- tetragonal Ag₅Cu in P4/mmm, #123: PET-OMat-S (machine-learned potential) volume 17 Å³ per atom
- monoclinic ordered Ni₄Sn₀.₅Ge₀.₅ in C2/m, #12, cell parameters taken from Pd₈SnGe: GGA-PBEsol lowest optical phonon at the zone centre (negative if imaginary) 36.31 cm⁻¹
- cubic V₇Ge in Pm3̄, #200: HSE theoretical band gap 0.0 eV
- As4Se3Te3 in Cm: HSE06+D3(BJ) theoretical band gap 0.7 eV [measured: As2Se1.5Te1.5 (alloy, amorphous): optical gap 0.94 eV (optical absorption edge)]
- wurtzite CdTe in P63mc, +4.5% shear strain between [11-20] and [1-100]: HSE lowest optical phonon at the zone centre (negative if imaginary) 29.89 cm⁻¹
- monoclinic SnSi₄Ge₂C in Pm, #6: r²SCAN (remark: without LO-TO splitting) highest zone-center phonon frequency 747 cm⁻¹
- monoclinic C₂H₆Zn in P2₁/c, #14, pressure: 0.5 GPa: rVV10 (remark: without LO-TO splitting) highest zone-center phonon frequency 3035 cm⁻¹
- beta-WSnO₄: r²SCAN theoretical band gap 4.0 eV [measured: optical gap 2.91 eV (β, powder, microcubes)]
- Ge3Si7 in R3m: MACE-MPA-0 (machine-learned potential) shear modulus (Hill average) 45.49 GPa, Young's modulus (Hill average) 115.1 GPa, elastic constant C11 153.2 GPa, elastic constant C12 52.56 GPa, elastic constant C13 41.24 GPa, elastic constant C33 158.4 GPa
- tetragonal In₂GaAsSb₂ in I4̄m2, #119: LDA shear modulus (Hill average) 27.31 GPa, Young's modulus (Hill average) 69.94 GPa, elastic constant C11 93.97 GPa, elastic constant C12 24.41 GPa, elastic constant C13 40.61 GPa, elastic constant C33 78.90 GPa
- L12 TiCo₃ in Pm3̄m, #221: GGA-PBEsol (remark: doubtful: the run may have ended in a false, metastable or unconverged electronic or spin state) volume 11 Å³ per atom [measured: volume 11.38 Å³/atom (diffraction)]
- monoclinic K₂CdThTe₄ in P2/m, #10: PET-MAD-S 1.6 (machine-learned potential) lowest optical phonon at the zone centre (negative if imaginary) 36.69 cm⁻¹
- monoclinic Sc₆BiAs₂Se₃ in C2/m, #12: r²SCAN density of states within about 0.4 eV of the Fermi level 0.450 states/eV per atom
- rhombohedral TaNiSi₄ in R3̄m, #166: r²SCAN volume 15 Å³ per atom
- tetragonal BaAuSiGe₂ in I4mm, #107: r²SCAN formation energy -0.4 eV per atom
- monoclinic AgAsO₂ in P2₁/m, #11: r²SCAN (remark: doubtful: it relaxed to a cell whose proportions differ from the given one's by over 8%) mean electron effective mass 0.52 electron masses
- TiZn5 in Cmmm: HSE density of states within about 0.2 eV of the Fermi level 0.397 states/eV per atom, shear modulus (Hill average) 50.80 GPa, Young's modulus (Hill average) 128.8 GPa, Poisson's ratio (Hill average) 0.268, longitudinal speed of sound in a polycrystal 4.811 km/s, transverse speed of sound in a polycrystal 2.708 km/s
- BaZrO3 in P63/mmc: r²SCAN formation energy -3.5 eV per atom [measured: BaZrO3 (cubic perovskite, Pm-3m): formation enthalpy -3.688 eV/atom (powder, 298.15 K, bomb calorimetry)]
- tetragonal TaMoIr₂ in I4̄m2, #119: HSE volume 15 Å³ per atom
- monoclinic ordered YAgSe₁.₅S₀.₅ in Cm, #8: HSE mean distance from S to its 5 nearest neighbours 2.709 Å, mean distance from Se to its 5 nearest neighbours 2.807 Å
- 1T-PtSe₂: rVV10 (remark: without LO-TO splitting) highest zone-center phonon frequency 206 cm⁻¹
- SrZrRhAl in F-43m: vdW-DF-cx volume 19 Å³ per atom
- HfTiSe2Te2 in P-3m1, +1.5% uniaxial strain along [11-20]: BEEF-vdW volume 28 Å³ per atom
- monoclinic Sb₂O₃ in P2₁/c, #14, -3.6% biaxial strain parallel to (010): GW (G₀W₀@HSE06) theoretical smallest direct gap 3.919 eV [measured: unstrained Sb2O3 (orthorhombic, Pccn): optical gap 3.3 eV]
- orthorhombic BaCaSnSb₂ in Cmc2₁, #36, cell parameters taken from BaCaZnSb₂: r²SCAN lowest optical phonon at the zone centre (negative if imaginary) 39.79 cm⁻¹
- Ge2Sn5Si in Cmm2: r²SCAN density 5.023 g/cm³, mean distance to the nearest neighbour 2.620 Å, lattice constant a 4.386 Å, lattice constant b 11.12 Å, lattice constant c 10.40 Å, mean distance from Si to its 4 nearest neighbours 2.629 Å
- monoclinic Al₂Ga₂N₃P in Cm, #8: SCAN+rVV10 mean electron effective mass 0.22 electron masses
- tetragonal BeGeSb₂ in I4̄2d, #122: GGA-PBEsol lowest optical phonon at the zone centre (negative if imaginary) 64.90 cm⁻¹, mean lattice thermal conductivity at 300 K 32.25 W/(m K), lattice thermal conductivity across the c axis at 300 K 32.38 W/(m K), mean lattice thermal conductivity at 300 K with a single isotope of each element 33.88 W/(m K)
- rhombohedral KNbO3 in R3m, +3% uniaxial strain along [11-20]: LDA energy relative to the unstrained cell 6.414 meV/atom, uniaxial stress, positive in tension 6.196 GPa
- ZnSc2HfO6 in R-3: MACE-MPA-0 (machine-learned potential) lowest optical phonon at the zone centre (negative if imaginary) 114.3 cm⁻¹
- orthorhombic InGa₃Al₂P₆ in Pmm2, #25: GFN1-xTB (tight binding) (remark: without LO-TO splitting) highest zone-center phonon frequency 400 cm⁻¹
- hexagonal ScMoC₂ in P6₃/mmc, #194: GGA-PBEsol bulk modulus 258 GPa